intermetallic Ca<sub>2</sub>Cu [#62], +2.4% axial strain in the [100] direction
functional: PBEsol
volume: 29.4 Å³ per atom

In<sub>2</sub>AlGaO<sub>6</sub> (indium aluminum gallium oxide) [#146]
functional: GW (G₀W₀@PBE)
theoretical band gap: 3.35 eV

BAs [P63/mmc], +3% uniaxial strain along [11-20]
functional: rev-vdW-DF2
lowest optical phonon at the zone centre (negative if imaginary): 30.38 cm⁻¹

fluorite-type SrF<sub>2</sub>, at 2 GPa
functional: HSE06
theoretical band gap: 8.99 eV

CaSn<sub>3</sub>O<sub>4</sub> (calcium tin oxide), atomically thin sheet, biaxially strained in plane by +1%
functional: PBE
remark: doubtful
electron affinity: 3.15 eV

rhombohedral GeSe [R3m]
functional: PBE
shear modulus (Hill average): 24.63 GPa
Young's modulus (Hill average): 60.21 GPa
elastic constant C11: 97.87 GPa
elastic constant C12: 24.26 GPa
elastic constant C13: 21.53 GPa

intermetallic ZrRuBi [#189], at 8 GPa
functional: PET-OMat-S (machine-learned potential)
volume: 19.4 Å³ per atom

Si [Pm-3m], -1% biaxial strain in the (111) plane
functional: PBEsol
volume: 15.8 Å³ per atom
measured: unstrained Si (Fd-3m): volume = 20.02 Å³/atom (300 K, diffraction)

InSc3O6 [R3], +1% biaxial strain in the (0001) plane
functional: PBEsol
volume: 12.0 Å³ per atom

ordered Sn<sub>0.125</sub>Ge<sub>0.625</sub>Si<sub>0.25</sub> [#156], ordered, space group P3m1, 10% unlike pairs
functional: LDA
remark: doubtful: it includes the strain energy of another functional's geometry
energy relative to the P3m1 order with 20% unlike pairs: 0.044 meV/atom

ordered W<sub>0.125</sub>Mo<sub>0.875</sub> [#10], +2.4% biaxial strain in (100), no Poisson relaxation
functional: LDA
remark: doubtful
energy relative to the unstrained cell: 33.61 meV/atom

HgZn<sub>3</sub>S<sub>3</sub>Te [#8], -1.5% axial strain in the [001] direction
functional: PBEsol
volume: 22.5 Å³ per atom